Calculated properties

With EAM (force field), we obtain for AuPt intermetallic (P4/mmm) (remark: doubtful: it relaxed to a cell whose proportions differ from the given one's by over 8%) a volume per atom of 17.0 Å^3/atom. Calculations on WS2 (P63/mmc) with PBE+D3(BJ) yield a volume per atom of 17.4 Å^3/atom. Measurements on WS2 (P63/mmc) find a volume of 17.68 Å³/atom (diffraction). With PBE, we obtain for α-cristobalite O$_2$Si (P4$_1$2$_1$2) a volume per atom of 15.3 Å^3/atom. In experiments on O2Si (P41212), the volume is 14.40 Å³/atom (338 K, diffraction). Calculations on ordered Sn$_{0.5}$Si$_{0.25}$Ge$_{0.25}$O$_2$ (C2) with PBEsol yield a volume per atom of 15.7 Å^3/atom.